α-AgF2: calculated and measured properties

Formation energy
- measured: -354 kJ/mol, or -1.22 eV/atom (formation enthalpy, 298.15 K)
- calculated, DFT (r2SCAN): -1.341 eV/atom
- calculated, PBE+D3(BJ): -1.086 eV/atom
- calculated, r2SCAN+rVV10: -1.343 eV/atom
- calculated, DFT (LDA): -1.321 eV/atom
- calculated, r2SCAN+D3(BJ): -1.3 eV/atom
- calculated, rev-vdW-DF2: -1.192 eV/atom
- calculated, rVV10: -1.251 eV/atom
- calculated, r2SCANh: -1.33 eV/atom
- calculated, the RPA on formation and cohesion (on r2SCAN's orbitals): -1.1 eV/atom

Volume
- measured: 13.80 Å³/atom (diffraction)
- measured: 13.59 Å³/atom (diffraction)
- calculated, PBE+D3(BJ): 14.43 Å³/atom
- calculated, rVV10: 14.23 Å³/atom
- calculated, r2SCANh: 13.86 Å³/atom
- calculated, DFT (LDA): 13.01 Å³/atom
- calculated, DFT (r2SCAN): 13.94 Å³/atom
- calculated, rev-vdW-DF2: 14.04 Å³/atom
- calculated, r2SCAN+rVV10: 13.6 Å³/atom
- calculated, r2SCAN+D3(BJ): 13.62 Å³/atom
- calculated, vdW-DF: 15.69 Å³/atom
- calculated, PBE+D3: 14.09 Å³/atom

Band gap
- measured: 2.2 eV (alpha-AgF2, ceramic, spectroscopic ellipsometry)
- calculated, DFT (LDA): 0.00 eV
- calculated, revPBE+D3(BJ): 0.00 eV
- calculated, DFT (r2SCAN): 0.74 eV
- calculated, LAK: 0.00 eV
- calculated, PBE+D3(BJ): 0.00 eV
- calculated, PBE+D3: 0.00 eV
- calculated, DFT-PBEsol: 0.00 eV
- calculated, vdW-DF: 0.00 eV
- calculated, PBEsol+D3(BJ): 0.00 eV
- calculated, LDA (VWN): 0.00 eV
- calculated, GW (G0W0@r2SCAN): 1.89 eV
- calculated, optB88-vdW: 0.00 eV
- calculated, r2SCAN+D3(BJ): 0.00 eV
- calculated, hybrid DFT (HSE06): 2.58 eV

Density
- measured: 5.942 g/cm³ (orthorhombic)
- calculated, rVV10: 5.672 g/cm³
- calculated, DFT (r2SCAN): 5.79 g/cm³
- calculated, r2SCAN+rVV10: 5.94 g/cm³
- calculated, r2SCAN+D3(BJ): 5.929 g/cm³
- calculated, rev-vdW-DF2: 5.65 g/cm³
- calculated, r2SCANh: 5.83 g/cm³
- calculated, PBE+D3(BJ): 5.589 g/cm³